Formula  Symmetry  Case  Theory  Result  expt.
AuCsS  Cmcm  -  r²SCAN  calculated density 5.90 g/cm³; energy relative to competing phases -30 meV/atom; energy of cohesion 3.27 eV atom⁻¹  -
ScNi4Al  F-43m  -  r²SCAN  magnetization M 0.00 μ_B/atom  -
AlLi3O5Ti  Pna21  -  r²SCAN  volume 10.6 Å^3/atom  -
strontium metatantalate  C2/m  -  PBE  volume 15.1 Å^3/atom  SrTa2O6 (Pnma): volume 13.12 Å³/atom (diffraction)
CuMnO5S  C2/c  -  r²SCAN  calculated density 4.16 g/cm³; energy relative to competing phases 85 meV/atom; energy of cohesion 4.44 eV atom⁻¹; N(E_F) 0.09 per eV per atom  -
double perovskite NiO6Sr2U  -  -  r2SCAN+U  calculated density 6.92 g/cm³; energy relative to competing phases 23 meV/atom  -
CsFeSe2  C2/m  -  HSE06  calculated energy gap 2.05 eV  -
rubidium hexafluorotantalate(V)  R-3  -  r2SCAN+rVV10  calculated density 5.13 g/cm³; energy relative to competing phases -60 meV/atom; energy of cohesion 5.36 eV atom⁻¹  -
rubidium trichlorostannate  R3m  -  HSE06  calculated minimum direct energy gap 2.42 eV  -
BiLi2Pd  F-43m  -  PBE  volume 17.8 Å^3/atom  -
CdZnS2  I-42d  -  r2SCAN+rVV10  calculated minimum direct energy gap 1.97 eV  -
BaNa  Cmcm  -  PBE  calculated density 2.54 g/cm³; energy relative to competing phases 42 meV/atom; energy of cohesion 1.46 eV atom⁻¹; N(E_F) 1.14 per eV per atom  -
Hg3Mn2Se5  I-4m2  -  r2SCAN+rVV10  largest local moment 4.24 Bohr magnetons; saturation magnetization 0.00 T; energy change from FM to the most stable non-FM ordering -92.3 meV per magnetic atom  -
Ba2Cl6Mg  P21/c  -  r2SCAN+rVV10  calculated energy gap 6.25 eV  -
Be2FN  R-3m  -  r²SCAN  volume 7.5 Å^3/atom  -
CoIr3O14Pr4  R-3m  no spin  r2SCAN+U  calculated density 8.47 g/cm³; N(E_F) 0.475 per eV per atom  -
TcO(SO4)·H2O  P-1  -  r²SCAN  enthalpy of formation -1.32 eV atom⁻¹  -
Ga3LaPd2  P6/mmm  -  r²SCAN  enthalpy of formation -0.79 eV atom⁻¹  -
Swarts reagent  C2/m  -  r2SCAN+rVV10  volume 19.1 Å^3/atom  SbF3 (Ama2): volume 16.76 Å³/atom (diffraction)
Co2Hf2Ta2O11  P-1  -  PBE  volume 13.3 Å^3/atom  -
AlB2Ir5Zr2  P4/mbm  -  r²SCAN  calculated density 14.45 g/cm³; energy relative to competing phases 53 meV/atom; energy of cohesion 7.20 eV atom⁻¹; N(E_F) 0.31 per eV per atom  -
AsN4U3  R-3m  -  r²SCAN  calculated density 11.39 g/cm³; energy of cohesion 6.38 eV atom⁻¹; N(E_F) 0.43 per eV per atom  -
AsEuLi  P-62m  -  PBE  volume 22.5 Å^3/atom  -
ordered Rb0.5Na1.5O  P21/m  -  HSE06  calculated energy gap 3.35 eV  -
Cu2La2Mg  P4/mbm  -  PBE  enthalpy of formation -0.20 eV atom⁻¹  -
spinel magnesium indate  Fd-3m  -  PBE  shear modulus G 58 GPa; E 152 GPa  -
magnesium indium selenide  R-3m  -  evGW0 from r2SCAN  minimum direct band gap (evGW0) 1.87 eV  -
sodium hexafluorozirconate(IV)  Fddd  -  HSE06  calculated minimum direct energy gap 9.07 eV  -
As2MgO10Ti2  P21/c  -  r²SCAN  enthalpy of formation -2.38 eV atom⁻¹  -
CuKS3Th  Cmcm  -  r²SCAN  calculated density 4.75 g/cm³; energy relative to competing phases -30 meV/atom; energy of cohesion 4.95 eV atom⁻¹  -
ordered Li2Zr0.5Ti0.5O3  C2  -  G0W0 with the Bethe-Salpeter equation (from r2SCAN)  calculated optical gap E_opt from G_0W_0 plus the Bethe-Salpeter equation 4.63 eV; lowest direct exciton energy (G0W0+BSE) 4.70 eV; calculated exciton binding energy E_b accounted for in the optical band gap 1.13 eV  -
Rb3AuPb4  Pmmn  -  r2SCAN+rVV10  enthalpy of formation -0.33 eV atom⁻¹  -